Formula; Space group; System; expt.; Theory; Result
K₃InIr₂O₉; P3̄m1; -; -; r2SCAN meta-GGA; "density 6.66 g/cm³; energy above competing phases 56 meV/atom; cohesive energy 4.23 eV/atom"
RbK4Cl5; Pmmn; -; -; r2SCAN+rVV10; calculated least direct gap 4.74 eV
BaSr₃Nb₂Mo₂O₁₂; R32; -; -; r2SCAN meta-GGA; "density 6.09 g/cm³; energy above competing phases 24 meV/atom; cohesive energy 6.18 eV/atom"
antiperovskite La₃AlN; Pm3̄m; -; -; r2SCAN meta-GGA; net magnetic moment 0.00 μB/atom
Ni2MnO6; P-31m; -; -; HSE06 hybrid DFT; calculated least direct gap 2.79 eV
Nb2CS2; P63/mmc; -; -; GGA-PBE; formation energy -0.89 eV/atom
Cs₂NiPdF₆; P4/mmm; -; -; r2SCAN+U; "density 5.76 g/cm³; energy above competing phases 25 meV/atom"
AlCr₅S₈; F4̄3m; -; -; r2SCAN meta-GGA; volume 18.2 Å³/atom
KFeO₃; I4₁32; -; -; r2SCAN+U; formation energy -1.26 eV/atom
BaSn3S4; R3m; -; -; r2SCAN+rVV10; "density 4.71 g/cm³; energy above competing phases 18 meV/atom; cohesive energy 4.13 eV/atom"
NaVI₃; R3c; -; -; r2SCAN+U+rVV10; density 4.62 g/cm³
CuAuIn2Te4; P-42m; -; -; r2SCAN+rVV10; formation energy -0.30 eV/atom
K₃Na(NO₃)₄; R3; -; -; r2SCANh; "density 2.25 g/cm³; energy above competing phases 18 meV/atom"
Ba₃Zr₄SnO₁₂; R3m; -; -; r2SCAN meta-GGA; volume 14.9 Å³/atom
CsFeMo₂O₈; P3̄m1; -; -; r2SCAN meta-GGA; calculated least direct gap 2.15 eV
Bi2Se3; Pbcn; no spin; Bi2Se3 (R-3m): volume = 28.38 Å³/atom (diffraction); r2SCAN+rVV10; volume 29.8 Å³/atom
GeSiS4; I222; -; -; r2SCAN+rVV10; "density 2.53 g/cm³; energy above competing phases 29 meV/atom; cohesive energy 4.08 eV/atom"
HfGe₂O₆; P4₂/mnm; -; -; r2SCAN meta-GGA; formation energy -2.39 eV/atom
Na₇Ca₄Bi₅; I4̄; -; -; r2SCAN meta-GGA; "density 4.27 g/cm³; energy above competing phases 16 meV/atom; cohesive energy 2.45 eV/atom"
RuSi4P4; P1; -; -; r2SCAN+rVV10; "density 3.72 g/cm³; energy above competing phases -85 meV/atom; cohesive energy 4.88 eV/atom"
CuMn₄Cr₃F₂₀; P1̄; -; -; r2SCAN+U; "density 3.83 g/cm³; energy above competing phases 31 meV/atom"
Lu₆Mn₂Fe; P6̄2m; -; -; r2SCAN meta-GGA; "largest atomic moment 4.11 μB; magnetisation 0.29 T; size of the spin polarisation at Fermi level 2 %; lead of parallel spins over the best other order -42 meV per magnetic atom"
UO₂(SeO₃); P2₁/m; -; -; r2SCAN+rVV10; "density 6.36 g/cm³; energy above competing phases -28 meV/atom; cohesive energy 5.51 eV/atom"
ZrPdZn2; Cmcm; -; -; r2SCAN meta-GGA; formation energy -0.47 eV/atom